Computed values

With SCAN, we obtain for cubic Laves phase Al2Ca a DOS within ~0.2 eV of EF of 0.429 states/eV per atom.

Calculations on cubic lanthanum cobaltite (at a pressure of 7.5 GPa) with PBEsol (remark: doubtful) yield a largest single-site spin moment (m_max) of 1.322 μ_B.

With r2SCAN, we obtain for wurtzite cadmium selenide (P6_3mc) a bulk modulus K of 52 GPa. As measured, it has a bulk modulus of 53 GPa (wurtzite).

Calculations on MgCdZn2O4 (Pmm2) (-1% biaxial strain in the (100) plane) with LDA yield a lattice parameter a of 3.298 Å, a b of 6.530 Å, a unit cell dimension c of 4.553 Å, a calculated density of 5.614 g/cm³, an average nearest-neighbor distance of 1.967 Å and a minimum first-shell distance around O of 1.936 Å.

With SevenNet-0 (machine-learned potential), we obtain for AlCuCo (P3m1) a G_VRH of 53.92 GPa, a polycrystalline Young's modulus (Hill) of 144.2 GPa, an elastic tensor component C11 of 226.1 GPa, an elastic tensor component C12 of 113.8 GPa, an elastic tensor component C13 of 92.05 GPa and an elastic tensor component C33 of 280.4 GPa.

With TPSS, we obtain for Sn6Ni2Co (P-3m1) (remark: doubtful: it includes the strain energy of another functional's geometry) a formation energy of -0.17 eV/atom.

Calculations on γ-HMnO2 (+1.5% shear deformation between [100] and [010]) with r2SCAN yield an average nearest-neighbor distance of 1.372 Å, a minimum first-shell distance around O of 1.015 Å and a maximum first-shell bond length around oxygen of 1.576 Å.

Calculations on Sn2SeTe (R-3m) (keeping the Ge2SeTe lattice) with PBE yield an average nearest-neighbor distance of 2.885 Å and a mean distance d_avg of the 6 nearest atoms from the Sn site of 2.921 Å.

Calculations on CuAl3 (Pm-3m) with PBE yield a formation energy of -0.05 eV/atom.

Calculations on inverse spinel Mg2SnO4 (Imma) with HSE06@PBE yield a computed min. direct gap of 4.425 eV.

Calculations on zirconium disilicide (Fddd) ((001)-plane biaxial strain: -1.5%) with PBEsol yield a lattice parameter a of 4.987 Å, a b of 8.459 Å, a unit cell dimension c of 8.986 Å, a calculated density of 5.165 g/cm³, an average nearest-neighbor distance of 2.645 Å and a minimum first-shell distance around Zr of 2.690 Å. In experiments on unstrained ZrSi2 (orthorhombic, Cmcm), the density is 4880 kg/m³.

Calculations on hexagonal delafossite CuScO2 ((0001)-plane biaxial strain: +0.8%) with PBE yield a lowest ω_opt(Γ) (< 0 if imaginary) of 52.03 1/cm and an average electronic part of the relative permittivity of 5.832.